First-principles data

Formula & Space group & System & Method & Remark & Result & expt. \\
\hline
SrMn2O4 & C2/c & - & MACE-MPA-0 (machine-learned potential) & - & G_Hill 35.93 GPa; modulus of elasticity (Hill average) 94.35 GPa; VRH Poisson's ratio 0.313; polycrystalline longitudinal elastic wave velocity v_l 5.339 km/s; transverse sound velocity v_t of the polycrystalline aggregate 2.786 km/s; Debye temperature derived from elastic moduli 390.7 K & - \\
trigonal SnZrSSe3 & P3m1 & -2.4% biaxial strain in the (0001) plane & r²SCAN+rVV10 & - & hole effective mass (harmonic mean over directions) 0.487 mₑ; strain energy E_s 13.83 meV/atom; mean biaxial stress (tension positive) -3.809 GPa & - \\
hexagonal-diamond Ge & P63/mmc & -1.6% biaxial strain in the (10-10) plane & MACE-MPA-0+D3(BJ) (machine-learned potential) & - & wavenumber of the lowest-lying optical phonon at the Brillouin zone centre (negative if imaginary) 70.98 cm^-1 & - \\
rhombohedral InZnScO4 & R3m & - & GGA-PBEsol & - & elastic stiffness constant C13 95.64 GPa; elastic stiffness constant C33 227.1 GPa; elastic stiffness constant C44 51.48 GPa; VRH Poisson's ratio 0.347; polycrystalline longitudinal elastic wave velocity v_l 6.457 km/s; transverse sound velocity v_t of the polycrystalline aggregate 3.127 km/s & - \\
CuAl2-type NiZr2 & - & +0.8% biaxial strain in the (001) plane & EAM (force field) & - & strain energy E_s 1.001 meV/atom; mean biaxial stress (tension positive) 1.138 GPa & - \\
orthorhombic NbHf3O8 & Amm2 & - & GGA-PBE & - & average volume per atom 11.3 Å³/atom & - \\
tetragonal PdCo4Fe5 & P4/mmm & +2% biaxial strain in the (001) plane, other dimensions held & vdW-DF-C09 & doubtful: the k-mesh, or the interpolation on it, may be too coarse & DOS within ~0.2 eV of E_F 0.730 states/eV per atom; spin polarisation near the Fermi level -58.53 % & - \\
cubic CoVSi & F-43m & - & GGA-PBEsol & - & average volume per atom 12.9 Å³/atom & CoVSi (Pnma): volume 12.23 Å³/atom (293 K, diffraction) \\
cubic Mg3Na2Te4 & P-43m & - & LDA & - & average volume per atom 32.0 Å³/atom & - \\
rock-salt CuBr & - & - & GW (G₀W₀@PBE) & - & calculated band-gap energy 0.65 eV & CuBr (γ, cubic, F-43m): band gap 3.08 eV (direct, at low temperature) \\
cubic AlPtMo6 & Pm-3 & +3% uniaxial strain along [110] & r²SCAN+rVV10 & - & DOS within ~0.2 eV of E_F 0.520 states/eV per atom & - \\
hexagonal GaP & P63mc & on the lattice of InP & GGA-PBE & - & wavenumber of the lowest-lying optical phonon at the Brillouin zone centre (negative if imaginary) 81.10 cm^-1 & - \\